First-principles data

Rh₂BaGeAs (I4mm, no. 107) (+3% biaxial strain in the (001) plane) was studied in HSE, where its volume equals 21.9 Å³/atom. PbCd₂Se₂S₂ (Fmm2, no. 42) was studied in r²SCAN, where its volume equals 28.9 Å³/atom. Within rSCAN, KLiSe (P4/nmm) is found to have a volume of 24.3 Å³/atom. Experimentally, it has a volume of 24.62 Å³/atom (diffraction). Within PET-MAD-S 1.6+D3(BJ) (machine-learned potential), Cd₂SiTe₄ (I4̄2m, no. 121) is found to have a volume of 33.8 Å³/atom. Co2GaAl (Fm-3m) was studied in GGA-PBEsol, where its volume equals 11.3 Å³/atom. Within HSE, intermetallic CaRhSn (P4/nmm, no. 129) is found to have a volume of 23.2 Å³/atom. Sn₃Ge₄C (P3m1, no. 156) (at 3 GPa) was studied in rev-vdW-DF2, where its volume equals 24.1 Å³/atom. Within GGA-PBEsol, InAlGa₂As₃Sb (Cm, no. 8) is found to have a volume of 25.4 Å³/atom. Within DFT-LDA, SnIn2Se2Te2 (R3m) is found to have a volume of 27.2 Å³/atom. PtPdCd (C2/m) was studied in PET-OMat-S (machine-learned potential), where its volume equals 16.8 Å³/atom. CoTeI (Pmmn) (at 2 GPa) was studied in r2SCAN+rVV10, where its volume equals 24.6 Å³/atom. intermetallic Ca₃AgIn₂ (P4/mmm, no. 123) was studied in HSE, where its volume equals 28.0 Å³/atom. Within GGA-PBEsol, Ga2ZnSnN4 (Pm) is found to have a volume of 12.4 Å³/atom. Within r2SCAN+D3(BJ)+SOC, TiIrGe (titanium iridium germanide) (P6₃/mmc, no. 194) is found to have a volume of 14.6 Å³/atom. half-Heusler FeVSb (+1% uniaxial strain along [001]) was studied in WC, where its volume equals 15.7 Å³/atom. Within PET-MAD-S 1.6 (machine-learned potential), Mg₂Ca₄Sb₃As (Cm, no. 8) is found to have a volume of 29.0 Å³/atom. ZrMo2O8 (Pmn21) (+2% uniaxial strain along [010]) was studied in PET-OMAD-S (machine-learned potential), where its volume equals 18.2 Å³/atom. As measured, unstrained ZrMo2O8 (Pmn21) has a volume of 17.87 Å³/atom (diffraction). Mg₃ZnSe₄ (magnesium zinc selenide) (P4̄3m, no. 215) was studied in r²SCAN, where its volume equals 25.3 Å³/atom. Nb3Mo2 (Fmmm) was studied in GGA-PBEsol, where its volume equals 16.5 Å³/atom. SnSi₄C (Imm2, no. 44) (at 12 GPa) was studied in r²SCAN, where its volume equals 16.8 Å³/atom. BiNiIn₂AgSb (C2, no. 5) (at 4 GPa) was studied in MACE-MPA-0 (machine-learned potential), where its volume equals 21.3 Å³/atom. MgZr₃N (magnesium zirconium nitride) (Pmmm, no. 47) (-1.2% biaxial strain in the (100) plane) was studied in PET-OMAD-S (machine-learned potential), where its volume equals 18.1 Å³/atom. Within AM05, BaSrGe (barium strontium germanide) (F4̄3m, no. 216) is found to have a volume of 39.5 Å³/atom. Within r²SCAN, Ga₄PBi₃ (R3m, no. 160) is found to have a volume of 28.9 Å³/atom.